cubic thallium iodide was studied in rev-vdW-DF2, where its transverse elastic wave velocity in the polycrystal equals 1.144 km s⁻¹ and its elastic-constant Debye temperature T_D equals 114.0 K. Measurements on TlI (Cmcm) find a Debye temperature of 103 K (polycrystal, calorimetric, specific heat at 1.7-20 K).
Within PBEsol, trigonal Al3PAsSb in P3m1 is found to have a transverse elastic wave velocity in the polycrystal of 3.201 km s⁻¹ and an elastic-constant Debye temperature T_D of 367.5 K.
CuAu-ordered AlGaAs2 in P-4m2 was studied in r²SCAN+rVV10, where its transverse elastic wave velocity in the polycrystal equals 3.188 km s⁻¹ and its elastic-constant Debye temperature T_D equals 372.6 K.
Within GFN1-xTB (tight binding), BC8 silicon is found to have a transverse elastic wave velocity in the polycrystal of 4.397 km s⁻¹ and an elastic-constant Debye temperature T_D of 533.5 K. In the lab, Si (Ia-3) shows a Debye temperature of 517 K (polycrystal, calorimetric, low-temperature heat capacity). In the lab, Si (cubic, Fd-3m) shows a transverse speed of sound of 5.344 km/s (0 K).
tetragonal Ga2LiNaTe4 in P-42c was studied in PET-MAD-S 1.6 (machine-learned potential), where its transverse elastic wave velocity in the polycrystal equals 1.513 km s⁻¹ and its elastic-constant Debye temperature T_D equals 159.5 K.
Within vdW-DF-cx, ST12 germanium is found to have a transverse elastic wave velocity in the polycrystal of 2.943 km s⁻¹ and an elastic-constant Debye temperature T_D of 347.9 K. As measured, Ge (cubic, Fd-3m) has a transverse speed of sound of 3.2 km/s. As measured, Ge (diamond type, Fd-3m) has a Debye temperature of 360 K.
Within PBEsol+D3(BJ), tetragonal Al5P3As2 in I-4m2 is found to have a transverse elastic wave velocity in the polycrystal of 3.803 km s⁻¹ and an elastic-constant Debye temperature T_D of 455.9 K.
orthorhombic Zr4ZnMgO10 in Amm2 was studied in PBE, where its transverse elastic wave velocity in the polycrystal equals 3.395 km s⁻¹ and its elastic-constant Debye temperature T_D equals 472.6 K.
Within PBEsol, orthorhombic Sn2HfGeO8 in Pmmm is found to have a transverse elastic wave velocity in the polycrystal of 3.612 km s⁻¹ and an elastic-constant Debye temperature T_D of 530.0 K.
CrMoN2 in P-3m1 (P-3m1 order with 62% unlike pairs) was studied in SevenNet-l3i5 (machine-learned potential) (remark: doubtful: the cells may differ in a second way, such as a distortion that only some of them made, so their differences needn't come from the stated change), where its transverse elastic wave velocity in the polycrystal equals 4.421 km s⁻¹ and its elastic-constant Debye temperature T_D equals 698.6 K.
hexagonal manganese sulfide in P63/mmc (in the MnSe lattice) was studied in PBEsol, where its transverse elastic wave velocity in the polycrystal equals 2.451 km s⁻¹ and its elastic-constant Debye temperature T_D equals 311.4 K. As measured, unstrained MnS (NaCl type, Fm-3m) has a Debye temperature of 299 K (298 K, diffraction, X-ray Debye-Waller factors).
Within PET-OMat-S (machine-learned potential), orthorhombic ZnMgCd2Te4 in Aem2 is found to have a transverse elastic wave velocity in the polycrystal of 1.701 km s⁻¹ and an elastic-constant Debye temperature T_D of 174.9 K.
rhombohedral AlInSb2 in R3m was studied in PET-OMat-S+D3(BJ) (machine-learned potential), where its transverse elastic wave velocity in the polycrystal equals 2.000 km s⁻¹ and its elastic-constant Debye temperature T_D equals 209.7 K.
monoclinic InScY2N4 in P2/m was studied in PBEsol, where its transverse elastic wave velocity in the polycrystal equals 4.209 km s⁻¹ and its elastic-constant Debye temperature T_D equals 590.0 K.
2H-aluminum phosphide was studied in MACE-MPA-0 (machine-learned potential), where its transverse elastic wave velocity in the polycrystal equals 4.313 km s⁻¹ and its elastic-constant Debye temperature T_D equals 521.4 K. Experimentally, AlP (F-43m) has a Debye temperature of 687 K (300 K).
orthorhombic AlGaPSb in Pmm2 was studied in r²SCAN+D3(BJ), where its transverse elastic wave velocity in the polycrystal equals 3.135 km s⁻¹ and its elastic-constant Debye temperature T_D equals 358.4 K.